Calculated properties

In2GaAl2Sb5 (space group Cm), Pb substituting for Al (site 1 of 2), 1 in 6 / r²SCAN (remark: doubtful: it includes the strain energy of another functional's geometry) / substitution energy: 0.9 eV
LaYO3 (space group C2/m), (001) surface, 17.2 Å film / LDA / electron affinity: 1.7 eV
ordered MoS₁.₅Se₀.₅ (space group Cm), two-dimensional (2D) nanosheet, 1-layer slab / PET-MAD-S 1.6 (machine-learned potential) (remark: doubtful: it includes the strain energy of another functional's geometry) / energy of formation: -0.9 eV per atom
LiSbSe₂, two-dimensional (2D) nanosheet, biaxially strained in-plane by +1% / PBEsol / ionization potential: 4.8 eV
YTeF (space group R-3m), (11-20) surface, 6.1 Å film / PET-OMAD-S (machine-learned potential) / surface energy: 0.5 J/m²
ordered In₀.₅Ga₀.₅Se (space group Pm) / PBE+D3(BJ) / lattice constant a: 8.457 Å / lattice constant b: 3.891 Å / lattice constant c: 13.52 Å
Ge₂LiN₆NaSi₂ (space group Cm), carbon on the nitrogen site (next to 2 Ge), 5.56% C doping / HSE06@PBE / theoretical gap between filled and empty levels: 2.251 eV / net spin moment of the cell: 1 μB / largest spin moment on one atom: 0.233 μB
RuIrSi₄ (ruthenium iridium silicide) (space group R3̄m), (112̄0) facet, slab thickness = 6.0 Å / LDA / theoretical band gap: 0.0 eV
AgSeSnTe (space group R3m), (112̄0) facet, slab thickness = 8.4 Å / PBE / surface energy: 0.3 J/m²
CdZnMo₂O₈ (cadmium zinc molybdenum oxide) (space group P2) / PBE / mean electron mass: 1.53 electron masses
Ge₂Se₂SnTe (space group P3m1), indium on the tin site, substitution level 1/4 / PBE / substitution energy: 0.1 eV
LuNaSSe (space group I41md), (110) surface, 11.9 Å film / PBE / surface energy: 0.6 J/m²
ScInSe₃ (scandium indium selenide) (space group P3m1) / r2SCAN+D3(BJ) / lattice constant a: 3.992 Å / lattice constant c: 9.656 Å / density: 4.944 g/cm³ / mean distance to the nearest neighbour: 2.593 Å / mean spacing of the layers: 9.656 Å
ZrHf₂TiO₈ (zirconium hafnium titanium oxide) (space group P1̄) / MACE-MPA-0 (machine-learned potential) / energy of mixing from ZrTi3O8 and ZrHf3O8 in the C2/m structure: 16.63 meV/atom
Janus SSeSn (space group P3m1), two-dimensional (2D) nanosheet, 5-layer stack / PBE+D3(BJ) (remark: doubtful) / electron affinity: 5.0 eV
InCu₃O₂ (indium copper oxide) (space group P2) / MACE-MPA-0+D3(BJ) (machine-learned potential) / volume: 15 Å³ per atom
GePd₂Pt₂Si (space group Pmmm) / r²SCAN / lattice constant a: 3.933 Å / lattice constant b: 3.986 Å / lattice constant c: 6.122 Å
CsRb (space group P4/mmm) / PBE / theoretical band gap: 0.0 eV
ZnTe (zinc telluride) (space group F4̄3m), (110) facet, slab thickness = 13.1 Å / rSCAN / ionization potential: 5.5 eV [observed: ionisation energy = 5.75 eV ((110) face)]
SiTeZr (space group P4/nmm), (100) facet, slab thickness = 3.7 Å / PBEsol / surface energy: 1.2 J/m²
MoS₃SeTa (space group P3m1), neutral sulfur-on-tantalum antisite, 24-atom simulation cell / PBEsol / density of states within about 0.4 eV of the Fermi level: 0.157 states/eV per atom
AlAsInP (space group R3m), (112̄0) facet, slab thickness = 8.2 Å / PBEsol+D3 (remark: doubtful: it includes the strain energy of another functional's geometry) / surface energy: 0.8 J/m²
CaN2 (space group I4/mmm), (100) surface, 5.4 Å film / PBE+D3 / surface energy: 0.8 J/m²
BCTi₂, (100)-oriented slab, roughly 9 angstroms thick, using the ordered phase's crystallographic axes / r²SCAN / density of states within about 0.2 eV of the Fermi level: 0.332 states/eV per atom
hcp Ru (space group P63/mmc), (10-10) surface, 7.0 Å film / LDA / density of states within about 0.2 eV of the Fermi level: 1.391 states/eV per atom
HfSTe (space group P2₁/m) / PBE+D3(BJ) / density of states within about 0.4 eV of the Fermi level: 0.161 states/eV per atom
Ga2AlNP2, (010) film, about 7 Å thick (on the ordered crystal's own axes), with Sb for the outermost P / PBE / mean distance to the nearest neighbour: 2.081 Å / height between the outermost atoms: 7.178 Å / distance from a replaced site to the nearest atom of the rest of the film: 2.570 Å
CoNiB (cobalt nickel boride) (space group Ima2), (010) facet, slab thickness = 4.9 Å / PBEsol / work function: 4.4 eV
Bi2Te2S (space group R-3m), sheet, 1 layer / LDA / electron affinity: 4.7 eV
rock-salt ScN (space group Fm-3m), (001) surface, 13.5 Å film / WC / theoretical band gap: 0.0 eV [observed: bulk ScN (Fm-3m): band gap = 0.9 eV]
RhF₃ (rhodium fluoride) (space group R3̄c), neutral vacant rhodium site, Rh-rich limit, 32-atom supercell / PBEsol / defect formation energy: 3.3 eV
Ti₃VO₈ (titanium vanadium oxide) (space group C2/m), neutral vacant oxygen site (site 1 of 3), 36-atom simulation cell / PBE / net spin moment of the cell: 5 μB / largest spin moment on one atom: 1.347 μB